DFT results

With r²SCAN+U, we obtain for rhombohedral Al3 Co1 Fe4 O12 (space group R3, No. 146) a largest site-resolved magnetic moment of 3.93 Bohr magnetons, a magnetization of 0.00 T and a min(E_non-FM) − EFM of -133 meV per magnetic atom.
With r²SCAN+rVV10, we obtain for CoF2 (space group P42/mnm) an average volume per atom of 11 Å3/atom. As measured, it has a volume of 11.68 Å³/atom (293 K, diffraction).